First-principles data

InGa2Al2N5 (space group R3m), Cu_i×, 30-atom simulation cell, with respect to the elemental phases
functional: DFT-PBEsol
defect formation energy: 4.2 eV

LaTe3 (space group Cmcm), atomically thin sheet, thickness 1 layer
functional: vdW-DF-C09
remark: doubtful
cleaving energy: 0.6 J/m2

α-quartz SiO2 (space group P3121), (0001) surface, 9.1 Å film
functional: PBE0@PBE
conduction band minimum below the vacuum level: 3.7 eV
expt.: SiO2 (phase not stated): electron affinity 0.9 eV

C15 CaAl2, Ca_Al×, supercell of 24 atoms, under aluminum-rich conditions
functional: DFT-r2SCAN
remark: doubtful: it includes the strain energy of another functional's geometry
defect formation energy: 2.8 eV

(11-20) MoWN2 surface (space group P-6m2), film thickness 7.1 Å
functional: DFT-r2SCAN
mean density of states in a window of roughly ±0.2 eV centred on EF: 0.531 states/eV per atom

Bi2STe2, sheet
functional: revPBE+D3(BJ)
valence band maximum below the vacuum level: 5.3 eV

NaCl-type InTe
functional: revPBE+D3(BJ)
V/N: 29 Å^3/atom
expt.: volume 29.22 Å³/atom (diffraction)

Ti3CN2 (space group P-3m1)
functional: PET-MAD-S 1.6 (machine-learned potential)
E_f: -1.7 eV atom⁻¹

In2Al5AsSb6 (space group P1), Ga substituting for Al (site 4 of 5), 1 in 10
functional: DFT-PBE
remark: doubtful: it includes the strain energy of another functional's geometry
substitution energy E_sub: 0.0 eV

(110) rutile SnO2 surface (space group P42/mnm), film thickness 6.8 Å
functional: TPSS
remark: doubtful: it includes the strain energy of another functional's geometry
surface energy per unit area: 1.0 J/m2

Sr2SeS (space group P4/mmm)
functional: r²SCAN+D3(BJ)
theoretical VBM–CBM gap: 2.7 eV

Co3Pd (space group Pmmm)
functional: MACE-MPA-0 (machine-learned potential)
V/N: 12 Å^3/atom

CdSn2Te3 (space group P-3m1), (10-10) surface, 15.5 Å film
functional: WC
theoretical VBM–CBM gap: 0.3 eV

WMoO6 (space group P4mm), Ta_Mo, 1 out of 4
functional: PW91
remark: doubtful: it includes the strain energy of another functional's geometry
substitution energy E_sub: -1.3 eV

(11-20) CuPt-ordered GaInAs2 surface (space group R3m), film thickness 4.2 Å
functional: optB88-vdW
valence band maximum below the vacuum level: 5.3 eV

In2GaAsP2 (space group Cc)
functional: AM05
remark: doubtful: it includes the strain energy of another functional's geometry
E_f: -0.3 eV atom⁻¹

GeSb (space group Fm-3m)
functional: optB88-vdW
remark: doubtful: it includes the strain energy of another functional's geometry
E_f: 0.2 eV atom⁻¹

Mg2ZnSi3N6 (space group Cm)
functional: DFT-PBE
theoretical VBM–CBM gap: 1.2 eV

CoNiAs2 (space group Pnnm)
functional: DFT-PBEsol
V/N: 14 Å^3/atom

Mg2SnO2Se2 (space group Cm)
functional: DFT-PBEsol
E_f: -1.4 eV atom⁻¹

(110) ZrSnSe4 surface (space group Imma), film thickness 10.9 Å
functional: DFT-PBE
valence band maximum below the vacuum level: 5.9 eV

MnMoO4 (space group P2/c), Li_i×, 24-atom simulation cell
functional: DFT-r2SCAN
remark: not the ground state
net spin magnetization integrated over the cell: 11.01 μB
maximum atom-resolved spin moment: 2.472 μB

MoReS2Se2 (space group P1), P_S (site 4 of 4), 1 out of 8
functional: r²SCAN+rVV10
mean density of states in a window of roughly ±0.4 eV centred on EF: 0.317 states/eV per atom

Rh3Si2 (space group P-3m1), Pt substituting for Rh (12-fold site), 1 in 18
functional: DFT-r2SCAN
substitution energy E_sub: 0.2 eV

Cd5SeTe4 (space group Cm)
functional: HSE06@PBE
theoretical max. energy gap near EF: 1.036 eV
theoretical occupied-unoccupied gap: 1.036 eV
expt.: Cd5SeTe4 (alloy, F-43m): band gap 1.43 eV (photoluminescence)

Cu, N_i×, 27-atom simulation cell
functional: DFT-PBEsol
mean density of states in a window of roughly ±0.4 eV centred on EF: 0.312 states/eV per atom

BaAl2 (space group Fd-3m), neutral Ba vacancy, 24-atom cell, Al-rich
functional: DFT-r2SCAN
defect formation energy: 1.4 eV

CuPt-ordered Ga2AsSb, Sb_Ga× (next to 3 As and 1 Sb), 28-atom simulation cell, with respect to the elemental phases
functional: PBE+D3(BJ)
remark: doubtful: it includes the strain energy of another functional's geometry
defect formation energy: 1.5 eV

(110) CrB4 surface (space group Immm), film thickness 4.9 Å
functional: DFT-PBEsol
remark: doubtful
mean density of states in a window of roughly ±0.2 eV centred on EF: 0.507 states/eV per atom

InAl2As3 (space group P3m1), In_i×, 54-atom simulation cell, with respect to the elemental phases
functional: DFT (LDA)
remark: doubtful: it includes the strain energy of another functional's geometry
defect formation energy: 3.0 eV

LiMg6MnO8 (space group P4/mmm), Cl_O (next to 6 Mg), 1 out of 16
functional: DFT-r2SCAN
remark: doubtful: it includes the strain energy of another functional's geometry
substitution energy E_sub: 4.6 eV

bcc Fe, C_i×, 32-atom simulation cell, with respect to the elemental phases
functional: PET-OMat-S (machine-learned potential)
defect formation energy: 0.8 eV